First-principles data

Bi4Ge (space group I4/mmm) by MACE-MPA-0 (machine-learned potential) → volume 29.7 Å³/atom
Al<sub>3</sub>Ga<sub>2</sub>Sb<sub>4</sub>As (space group Imm2, #44) by MS2 → electron effective mass 0.12 m_e
Ga<sub>2</sub>YN<sub>3</sub> (space group P-3m1, #164), on the lattice of YSc2N3 by DFT (LDA) → lowest optical phonon at the zone centre (negative if imaginary) -245.9 cm⁻¹
PtRbCsCl<sub>6</sub> (space group F-43m, #216), at 2 GPa by PET-MAD-S 1.6 (machine-learned potential) → lowest optical phonon at the zone centre (negative if imaginary) 78.38 cm⁻¹
PdPt<sub>3</sub>GeSi<sub>3</sub> (space group Pm, #6), +1.5% biaxial strain in the (100) plane by vdW-DF2 → density of states within about 0.2 eV of the Fermi level 0.331 states/eV per atom, mean in-plane stress, positive in tension 2.019 GPa
TaNbMo2 (space group P2/m), +3.6% uniaxial strain along [100], other dimensions held by PET-MAD-S 1.6 (machine-learned potential) → energy relative to the unstrained cell 14.33 meV/atom, uniaxial stress, positive in tension 7.374 GPa
Al<sub>3</sub>In<sub>2</sub>As<sub>5</sub> (space group R3m, #160), +3% biaxial strain in the (0001) plane, other dimensions held by PET-OMAD-S+D3(BJ) (machine-learned potential) → energy relative to the unstrained cell 20.08 meV/atom, mean in-plane stress, positive in tension 4.144 GPa
NiLiP<sub>2</sub>O<sub>7</sub> (space group C2, #5), -1.6% biaxial strain in the (100) plane by SevenNet-0 (machine-learned potential) → energy relative to the unstrained cell 2.205 meV/atom, mean in-plane stress, positive in tension -2.038 GPa
HfSiO4 (space group Cmmm) by rev-vdW-DF2 → volume 10.2 Å³/atom [expt.: HfSiO4 (I41/amd): volume = 10.73 Å³/atom (diffraction)]
CoTaSi<sub>2</sub> (space group Pmmm, #47) by DFT-PBE (remark: doubtful: it relaxed to a cell whose proportions differ from the given one's by over 8%) → formation energy -0.22 eV/atom
anatase-type SnO<sub>2</sub> (space group I4<sub>1</sub>/amd, #141), -1.2% biaxial strain in the (001) plane by GW (G0W0@PBE) → theoretical smallest direct gap 3.602 eV [expt.: unstrained SnO2 (rutile, P42/mnm): band gap = 3.8 eV (powder, UV-vis-NIR diffuse reflectance)]
WPI, 2D form by DFT-r2SCAN (remark: doubtful) → work function 5.04 eV
cubic PbZrO3 (space group Pm-3m) by SevenNet-0 (machine-learned potential) → formation energy -2.41 eV/atom
Cu3Au-type SnPt<sub>3</sub>, at 6 GPa by DFT-r2SCAN → volume 16.0 Å³/atom [expt.: SnPt3 (Pm-3m) at ambient pressure: volume = 16.00 Å³/atom (diffraction)]
Cd<sub>2</sub>MgTe<sub>3</sub> (space group P3m1, #156), +1% biaxial strain in the (0001) plane by DFT-PBE → theoretical band gap 1.09 eV
In3NAsSb (space group P3m1), -0.8% biaxial strain in the (0001) plane by DFT-PBEsol → density of states within about 0.4 eV of the Fermi level 0.162 states/eV per atom, energy relative to the unstrained cell 1.016 meV/atom, mean in-plane stress, positive in tension -0.816 GPa
ScBiO<sub>3</sub> (space group P4mm, #99), at 5 GPa by DFT-PBE → mean electronic relative permittivity 6.211, long-wavelength refractive index (mean over directions) 2.492, birefringence (extraordinary less ordinary index) -0.252
Zr<sub>3</sub>SrBa<sub>2</sub>O<sub>9</sub> (space group Cmmm, #65) by rigid-ion Morse (force field) (remark: without LO-TO splitting) → highest zone-center phonon 892 cm-1
beta-Sn, +1.5% biaxial strain in the (001) plane by DFT-PBE → lattice constant a 6.021 Å, lattice constant c 3.193 Å, density 6.813 g/cm³, mean distance to the nearest neighbour 3.114 Å, shortest distance from Sn to its first shell of neighbours 3.114 Å, longest distance from Sn to its first shell of neighbours 3.193 Å [expt.: unstrained Sn (white tin, I41/amd): density = 7.3 g/cm³ (293 K); unstrained Sn (β (white tin), body-centred tetragonal, I41/amd): a = 5.831, c = 3.181 Å]
In<sub>4</sub>SeS<sub>3</sub> (space group Pm, #6) by DFT (LDA) → volume 23.0 Å³/atom
GaIn<sub>3</sub>SbAs<sub>3</sub> (space group R3m, #160), +0.5% biaxial strain in the (0001) plane by MACE-MPA-0 (machine-learned potential) → energy relative to the unstrained cell 0.465 meV/atom, mean in-plane stress, positive in tension 0.499 GPa
NbTaC<sub>2</sub> (space group R-3m, #166), +3% biaxial strain in the (0001) plane by DFT-PBE → lattice constant a 3.262 Å, lattice constant c 15.21 Å, density 10.58 g/cm³, mean distance to the nearest neighbour 2.265 Å, shortest distance from Ta to its first shell of neighbours 2.259 Å, longest distance from Ta to its first shell of neighbours 2.259 Å
TaPb<sub>2</sub>ScO<sub>6</sub> (space group Amm2, #38), -1% biaxial strain in the (001) plane by PET-OMat-S (machine-learned potential) (remark: without LO-TO splitting) → highest zone-center phonon 745 cm-1 [expt.: unstrained TaPb2ScO6 (Fm-3m): highest zone-centre phonon = 830 cm⁻¹ (Raman scattering)]
AlIn<sub>2</sub>ScO<sub>6</sub> (space group R3, #146), at 15 GPa by DFT-HSE06 → theoretical smallest direct gap 5.179 eV
SnAl<sub>2</sub>ZnO<sub>6</sub> (space group P-3m1, #164), -1% biaxial strain in the (0001) plane by PBE+D3(BJ) → strain normal to the (0001) plane 1.558 %
Zn<sub>2</sub>MgO<sub>3</sub> (space group P3m1, #156) by PBE+D3(BJ) → volume 12.0 Å³/atom
Mn2Ni5 (space group Immm) by optB88-vdW → density of states within about 0.2 eV of the Fermi level 1.098 states/eV per atom, spin polarisation near the Fermi level -44.27 %, largest spin moment on one atom 3.341 μB
Ga<sub>2</sub>Hg<sub>2</sub>Mn (space group Fmmm, #69), -3.6% biaxial strain in the (001) plane by DFT-PBE (remark: not the ground state) → magnetic moment 0.20 μB/atom
Ba2SrSn3O9 (space group Cmmm) by DFT-PBE → volume 14.3 Å³/atom
Ge<sub>2</sub>SnN<sub>4</sub> (space group Pm, #6) by HSE06@PBE → theoretical smallest direct gap 2.394 eV
AlGa<sub>2</sub>ScO<sub>6</sub> (space group R3, #146) by SevenNet-l3i5 (machine-learned potential) → lowest optical phonon at the zone centre (negative if imaginary) 159.9 cm⁻¹
Cu2PbGeS4 (space group I-4) by DFT-PBEsol (remark: doubtful: the cell is unstable against strain in DFT) → elastic constant C11 83.11 GPa, elastic constant C12 58.26 GPa, elastic constant C13 61.36 GPa, elastic constant C33 87.53 GPa, elastic constant C44 -31.18 GPa